Calculated properties

- BaIrGe (P4/nmm), +3% biaxial strain in the (001) plane: GGA-PBEsol lattice constant a 4.306 Å, lattice constant c 8.266 Å, density 8.714 g/cm³, mean distance to the nearest neighbour 2.776 Å, shortest distance from Ge to its first shell of neighbours 2.512 Å, longest distance from Ge to its first shell of neighbours 2.512 Å
- Cs₂Rb₂OBr₂ (I4/mmm): r²SCAN lattice constant a 5.515 Å, lattice constant c 17.98 Å, density 3.720 g/cm³, mean distance to the nearest neighbour 3.011 Å, mean distance from Br to its 9 nearest neighbours 3.790 Å
- ScAl₃N₄ (Amm2), pressure: 10 GPa: r²SCAN lattice constant a 3.122 Å, lattice constant b 6.291 Å, lattice constant c 8.868 Å, density 3.470 g/cm³, mean distance to the nearest neighbour 1.886 Å, shortest distance from Al to its first shell of neighbours 1.843 Å
- Ga₂GeTe (I-42d), pressure: 4 GPa: HSE lattice constant a 5.848 Å, lattice constant c 11.72 Å, density 5.627 g/cm³, mean distance to the nearest neighbour 2.471 Å, mean distance from the Te site to its 4 nearest neighbours 2.684 Å
- AgIn₂AsS₂ (I-4m2): HSE lattice constant a 4.171 Å, lattice constant c 17.97 Å, density 5.062 g/cm³, mean distance to the nearest neighbour 2.542 Å, shortest distance from S to its first shell of neighbours 2.517 Å, longest distance from S to its first shell of neighbours 2.582 Å
- SrZnP (C2/m): HSE lattice constant a 10.29 Å, lattice constant b 4.250 Å, lattice constant c 6.651 Å, density 4.269 g/cm³, mean distance to the nearest neighbour 2.691 Å, β of the conventional cell 100.3 °
- calcite-type gallium orthoborate, [0001] axis strained uniaxially by +0.8%: GGA-PBEsol lattice constant a 4.583 Å, lattice constant c 14.29 Å, density 4.928 g/cm³, mean distance to the nearest neighbour 1.506 Å, shortest distance from O to its first shell of neighbours 1.382 Å, longest distance from O to its first shell of neighbours 1.382 Å; vs experiment: unstrained GaBO3 (R-3c): a = 4.571, c = 14.192 Å (single crystal, 293 K, single-crystal X-ray diffraction)
- Li₂Cd₂PSb (R3m): r²SCAN lattice constant a 4.525 Å, lattice constant c 22.15 Å, density 4.965 g/cm³, mean distance to the nearest neighbour 2.692 Å
- In₇P₂As₃Sb₂ (R3m): r²SCAN lattice constant a 4.369 Å, lattice constant c 75.08 Å, density 5.355 g/cm³, mean distance to the nearest neighbour 2.636 Å
- Mn2FeNi (Pmm2), at 6 GPa: r²SCAN lattice constant a 2.436 Å, lattice constant b 3.869 Å, lattice constant c 4.255 Å, density 9.294 g/cm³, mean distance to the nearest neighbour 2.385 Å, shortest distance from Ni to its first shell of neighbours 2.389 Å
- SnGe (C2/m), pressure: 4 GPa: r²SCAN lattice constant a 14.00 Å, lattice constant b 4.244 Å, lattice constant c 7.362 Å, density 5.894 g/cm³, mean distance to the nearest neighbour 2.510 Å, shortest distance from Ge to its first shell of neighbours 2.419 Å
- AgSbF6 (R-3), at 12 GPa: GGA-PBEsol (remark: doubtful) lattice constant a 4.953 Å, lattice constant c 13.66 Å, change in volume -31.59 %
- GaAl₃N₃P (Amm2), [010] axis strained uniaxially by -1%: r²SCAN lattice constant a 3.293 Å, lattice constant b 6.631 Å, lattice constant c 9.289 Å, density 3.662 g/cm³, mean distance to the nearest neighbour 1.981 Å, shortest distance from P to its first shell of neighbours 2.171 Å
- molybdenum mononitride (MoN) (P6₃/mmc), pressure: 3 GPa: r²SCAN lattice constant a 2.838 Å, lattice constant c 11.37 Å, density 9.214 g/cm³, mean distance to the nearest neighbour 2.151 Å, shortest distance from N to its first shell of neighbours 2.133 Å, longest distance from N to its first shell of neighbours 2.205 Å; vs experiment: MoN (hexagonal) at ambient pressure: density 9.18 g/cm³ (theoretical (full) density)
- Mg2Sc2MoWO8 (C2/m): HSE (remark: not the ground state) lattice constant a 10.58 Å, lattice constant b 6.313 Å, lattice constant c 5.842 Å, density 5.556 g/cm³, mean distance to the nearest neighbour 2.013 Å, β of the conventional cell 123.2 °
- YSc₄InN₆ (P-3m1): r²SCAN lattice constant a 3.262 Å, lattice constant c 15.88 Å, density 5.307 g/cm³, mean distance to the nearest neighbour 2.286 Å